We ran PET-MAD-S 1.6 (machine-learned potential) on Be2Zn3S4Se (space group R3m) (+2.4% uniaxial strain along [11-20]) and found that its energy relative to the unstrained cell is 3.360 meV/atom and its uniaxial stress, positive in tension is 2.459 GPa. We ran AM05 on CoRuTa4 (space group P4/mmm, tetragonal) and found that its density of states at the Fermi level is 1.066 states/eV per atom, its spin polarisation near the Fermi level is -9.00 % and its largest spin moment on one atom is 0.153 μB. We ran HSE06@PBE on a two-dimensional crystal of ordered W0.5Mo0.5S2 (both in-plane lattice constants changed by +1%) and found that its ionization potential is 5.98 eV. When HfZn3 (space group Pm-3m, cubic) is calculated with WC, the density of states within about 0.2 eV of the Fermi level is 0.603 states/eV per atom and the mean Fermi velocity is 4.751 10⁵ m/s. We ran MACE-MPA-0 (machine-learned potential) on SnAl2SiO6 (space group R3, rhombohedral) (remark: without LO-TO splitting) and found that its highest zone-center phonon frequency is 758 cm⁻¹. We ran PBEsol on a two-dimensional crystal of PbSnO2 (uniaxial strain of +1.5% parallel to the shortest primitive vector, no Poisson relaxation) (remark: doubtful) and found that its ionization potential is 5.69 eV. When LaGa2 (space group P6/mmm, hexagonal) is calculated with PBEsol, the density of states within about 0.2 eV of the Fermi level is 0.553 states/eV per atom, the mean Fermi velocity is 4.567 10⁵ m/s, the shear modulus (Hill average) is 56.57 GPa, the Young's modulus (Hill average) is 135.2 GPa, the elastic constant C11 is 165.5 GPa and the elastic constant C12 is 41.51 GPa. When InGaScAlO6 (space group Cm, monoclinic) (under uniaxial strain of -1.5% in the [010] direction) is calculated with PBEsol, the calculated smallest direct gap is 2.551 eV. As measured, PbF2 (Fm-3m) has a volume of 17.46 Å³/atom (diffraction). When PbF2 (space group P41212) is calculated with PET-OMAD-S (machine-learned potential), the volume is 17.9 Å³ per atom. When AuGaSeTe (space group P4/mmm) is calculated with MACE-MPA-0 (machine-learned potential) (remark: without LO-TO splitting), the highest zone-center phonon frequency is 135 cm⁻¹. When PdNiGe2 (space group Pmn21) is calculated with PBEsol, the volume is 14.6 Å³ per atom. When Si3CGe2 (space group P3m1) is calculated with SCAN, the volume is 17.5 Å³ per atom. When a sheet of SnGeSb4S8 is calculated with PBEsol, the electron affinity is 5.12 eV. When FeNiCl4 (space group Cmmm, orthorhombic) is calculated with PBEsol, the net magnetic moment is 0.39 μB per atom. Experimentally, Ni (Fm-3m) has a bulk modulus of 186 GPa (isothermal). We ran r2SCAN on Ni (space group Fm-3m, cubic) and found that its bulk modulus is 221 GPa. When BiFeO3 (space group Pm-3m) is calculated with r2SCAN (remark: doubtful), the energy relative to the C2/m structure is 200.6 meV/atom. Experimentally, InN (P63mc) has a volume of 15.39 Å³/atom (diffraction). We ran LDA on wurtzite InN (space group P6_3mc, hexagonal) and found that its volume is 15.1 Å³ per atom. When Sn3As4 (space group I-43d) is calculated with LAK, the calculated smallest direct gap is 0.459 eV. When CsCl-type LiMg (under 1.5 GPa) is calculated with r2SCAN (remark: without LO-TO splitting), the highest zone-center phonon frequency is 353 cm⁻¹. When TaW (space group Cmmm, orthorhombic) is calculated with MACE-MPA-0 (machine-learned potential), the volume is 17.0 Å³ per atom. We ran LDA on a two-dimensional crystal of ordered GeSe0.5Te0.5 and found that its ionization potential is 4.52 eV. We ran PET-OMAD-S (machine-learned potential) on GeSi2 (space group Imm2, orthorhombic) (under 0.5 GPa) and found that its lowest optical phonon at the zone centre (negative if imaginary) is 95.69 cm⁻¹. We ran vdW-DF2 on TiSi2C3 (space group P3m1, trigonal) and found that its density of states within about 0.2 eV of the Fermi level is 0.375 states/eV per atom. When ordered ZnS0.5Te0.5 (space group R3m, rhombohedral) (+2.25% strain along [0001], no Poisson relaxation) is calculated with r2SCAN, the energy relative to the unstrained cell is 3.772 meV/atom and the uniaxial stress, positive in tension is 2.586 GPa. We ran PBE on Sn2HfTiO6 (space group Pmm2, orthorhombic) (lattice parameters set to Ge2HfTiO6 values) (remark: doubtful) and found that its hole mass (harmonic mean over directions) is 0.457 m_e. When ordered Ge0.75Si0.25 (space group P6_3mc, hexagonal) is calculated with GFN1-xTB (tight binding) (remark: without LO-TO splitting), the highest zone-center phonon frequency is 323 cm⁻¹. We ran PBE+U on Li2V6O13 (space group C2/m, monoclinic) and found that its net magnetic moment is 0.29 μB per atom. Experiment gives unstrained BP (zincblende, F-43m) a band gap of 2.1 eV (300 K). When BP (space group P-6m2, hexagonal) (-2% equibiaxial strain in (0001)) is calculated with LDA (VWN) (remark: doubtful: the k-points may have missed a band edge, or a crossing of bands), the calculated band gap is 0.51 eV. When CSi3 (space group P-4m2, tetragonal) (under 3 GPa) is calculated with PET-OMAD-S (machine-learned potential), the lowest optical phonon at the zone centre (negative if imaginary) is 214.8 cm⁻¹. We ran PBE on normal spinel Mg2TiO4 and found that its volume is 10.8 Å³ per atom. When AuAg3Sn4 (space group P2/m, monoclinic) (lattice parameters set to AuCu3Sn4 values) is calculated with LAK, the calculated band gap is 0.00 eV. We ran PBEsol on Sn6C5Ge (space group R3, rhombohedral) and found that its volume is 17.6 Å³ per atom.